RbCu2TaSe4 (Ama2): theory against experiment

Volume: calculated: DFT-PBE 28.14 Å³/atom; r2SCAN+rVV10 25.99 Å³/atom; DFT (r2SCAN) 27.03 Å³/atom | lab: 26.66 Å³/atom (diffraction)